Calculated properties

## CrNi7 in P4/mmm
r²SCAN results
remark: doubtful
highest spin moment of any atom: 2.708 μ_B

## Li2PtCl6 in Fm-3m
r²SCAN results
computed energy band gap: 1.9 eV

## La4Ti3O12 in R-3
DD-RSH-CAM results
computed energy band gap: 5.6 eV
measured: band gap = 3.9 eV (powder, diffuse reflectance)

## PbCdSSe in P2/m
r²SCAN results
average DOS within approximately ±0.2 eV of the Fermi level: 0.118 states/eV per atom

## HfRuGe in Pnma
r²SCAN results
formation energy from the elements: -0.8 eV atom⁻¹

## La3Ni2N6 in I4/mmm
r²SCAN results
unit cell dimension a: 3.810 angstrom
c: 20.18 angstrom
density: 7.005 g/cm3
average nearest-neighbor distance: 2.063 angstrom
distance from lanthanum to the closest atom in its first coordination shell: 2.461 angstrom
longest La–X distance (X = first-shell neighbor): 2.713 angstrom

## SnC2N2Se2 in P-1
HSE06 results
computed smallest valence-to-conduction band gap at the same k-point: 2.912 eV

## Sr2CoCuP2 in P-6m2
HSE06 results
average DOS within approximately ±0.2 eV of the Fermi level: 0.553 states/eV per atom